Simulation summary

| crystal | symmetry | system | functional | average volume per atom [Å3/atom] | measured |
|---|---|---|---|---|---|
| ordered Cd0.5Mg0.5S | P3m1 | - | MACE-MPA-0+D3(BJ) (machine-learned potential) | 23.8 | - |
| Bi4OSe4Te | Cm | - | PBE+D3(BJ) | 28.2 | - |
| cubic perovskite KTaO3 | - | ε_biax = -3% in the (001) plane | DFT (r2SCAN) | 12.1 | unstrained KTaO3 (Pm-3m): volume 12.69 Å³/atom (298 K, diffraction) |
| C2Si | P3m1 | - | PET-OMat-S (machine-learned potential) | 9.0 | - |